Calculated properties

PbPtAl2Sr (I4mm) / PBEsol (remark: without LO-TO splitting) / highest optical phonon frequency at Γ: 308 cm^-1
wurtzite GaP (P63mc), +1.5% biaxial strain in the (11-20) plane, other dimensions held / PBEsol (remark: doubtful) / orientationally averaged electronic relative permittivity εr,∞: 10.61 / polarization-averaged long-wavelength refractive index: 3.257; vs observed: unstrained GaP (F-43m): electronic permittivity = 9.11; unstrained GaP (sphalerite, F-43m): refractive index = 3.2
TaBa2RbO5 (Immm), biaxially strained by +1.6% in the (010) plane, cell otherwise fixed / PBEsol / orientationally averaged electronic relative permittivity εr,∞: 4.166 / polarization-averaged long-wavelength refractive index: 2.041 / lowest ω_opt(Γ) (< 0 if imaginary): 32.28 cm^-1
hexagonal cadmium(II) sulfide, under uniaxial strain of +2% in the [0001] direction, other dimensions fixed / r2SCAN / average distance from each atom to its closest neighbor: 2.560 Å / shortest S–neighbor distance in the first coordination shell: 2.560 Å / longest S–neighbour distance in the first coordination sphere: 2.572 Å
VRuTa3N5 (P3m1) / PBEsol / lowest ω_opt(Γ) (< 0 if imaginary): -174.5 cm^-1
FeV2 (P-3m1), under an applied pressure of 7.5 GPa / r2SCAN (remark: without LO-TO splitting) / highest optical phonon frequency at Γ: 334 cm^-1
Ca2AsPS6 (R3), +1% biaxial strain in the (0001) plane, other dimensions held / HSE06+D3 / computed energy gap: 3.45 eV
CdI2-type hafnium(IV) selenide, -2.4% [11-20] uniaxial strain / PET-OMAD-S+D3(BJ) (machine-learned potential) / lowest ω_opt(Γ) (< 0 if imaginary): 106.5 cm^-1